DFT results

RPBE run on L10 ZnPt (P4/mmm) finished: average volume per atom = 14.9 A^3/atom; vs expt.: volume = 14.40 Å³/atom (diffraction)
PW91 run on NaAlMo2O8 (P2) finished: calculated lowest direct bandgap = 2.350 eV; vs expt.: NaAlMo2O8 (monoclinic, C2/c): optical gap = 4.5 eV (ceramic, diffuse reflectance)
DFT-PBEsol run on GaAl₂BNAs₃ (Amm2) finished: average volume per atom = 17.2 A^3/atom
PBE+U+D4 run on CuAuTl₂O₂ (C2/m) (remark: doubtful: it relaxed to a cell whose proportions differ from the given one's by over 8%) finished: transverse acoustic velocity v_T in polycrystalline form = 0.777 km/s, Debye characteristic temperature from elastic data = 94.17 K